Ti₃Sb (Pm3̄m); HSE (remark: doubtful: it includes the strain energy of another functional's geometry); formation energy from the elements: -0.40 eV atom⁻¹
breyite (calcium metasilicate); MACE-MPA-0 (machine-learned potential); formation energy from the elements: -3.17 eV atom⁻¹; vs experimental value: formation enthalpy -383.2 kcal/mol (wollastonite, 298 K)
Bi₂Al₄O₉ (Pbam); DFT-LDA (remark: doubtful: it includes the strain energy of another functional's geometry); formation energy from the elements: -2.83 eV atom⁻¹
CuAg₃Al₄O₈ (R3̄m); DFT-LDA (remark: doubtful: it includes the strain energy of another functional's geometry); formation energy from the elements: -2.25 eV atom⁻¹
TiV₅Co₅Ir (Cm); HSE (remark: doubtful: it includes the strain energy of another functional's geometry); formation energy from the elements: -0.41 eV atom⁻¹
SrCaWO5 (P1); mBEEF; formation energy from the elements: -2.92 eV atom⁻¹
Cs₄Bi₂O₅ (Cm); SCAN+rVV10 (remark: doubtful: it includes the strain energy of another functional's geometry); formation energy from the elements: -1.45 eV atom⁻¹
Cu₂CdO₄ (I4₁/a); DFT-LDA; formation energy from the elements: -0.88 eV atom⁻¹
Fe₃Co₂Pd (P4/mmm); rMS-RPBEl (remark: doubtful: it includes the strain energy of another functional's geometry); formation energy from the elements: -0.13 eV atom⁻¹
La₄PSbAs₂ (Cmmm); SevenNet-l3i5 (machine-learned potential); formation energy from the elements: -1.51 eV atom⁻¹
Mg₈Au₂Cu₄AlGa (P2/m); DFT-LDA (remark: doubtful: it includes the strain energy of another functional's geometry); formation energy from the elements: -0.19 eV atom⁻¹
Au₆InSb (P6̄m2); MS1; formation energy from the elements: -0.05 eV atom⁻¹
ReB2-type ruthenium diboride; GGA-PBEsol; formation energy from the elements: -0.30 eV atom⁻¹
Sc₄ZrRh (C2/m); r²SCAN; formation energy from the elements: -0.35 eV atom⁻¹
Hf2ZrTiN4 (P3m1); GGA-PBEsol; formation energy from the elements: -1.82 eV atom⁻¹
uranyl metaborate (C2/c); rVV10; formation energy from the elements: -2.83 eV atom⁻¹; vs experimental value: formation enthalpy -2543 kJ/mol (298.15 K, reaction calorimetry)
V₇W₂Mo₂ (C2/m); r²SCAN; formation energy from the elements: -0.08 eV atom⁻¹
Ti₂VC (P6₃/mmc); vdW-DF3-opt2 (remark: doubtful: it includes the strain energy of another functional's geometry); formation energy from the elements: -0.35 eV atom⁻¹
ZrTa₇Al₄C₄ (Cm); GGA-PBEsol; formation energy from the elements: -0.61 eV atom⁻¹
ordered Ta₀.₅Nb₀.₅Mo₆ (R3̄); HSE (remark: doubtful: it includes the strain energy of another functional's geometry); formation energy from the elements: -0.05 eV atom⁻¹
Ti₅Mo₂C₇ (R3̄m); GGA-PBEsol; formation energy from the elements: -0.68 eV atom⁻¹
NbW₂MoS₈ (Pm), 2D form, 1 ML; HSE06+D3(BJ) (remark: doubtful: it includes the strain energy of another functional's geometry); formation energy from the elements: -0.93 eV atom⁻¹
AuCuIn (I4mm); r²SCAN; formation energy from the elements: -0.08 eV atom⁻¹
CsRbAu₂O₂ (Immm); DFT-LDA (remark: doubtful: it includes the strain energy of another functional's geometry); formation energy from the elements: -0.95 eV atom⁻¹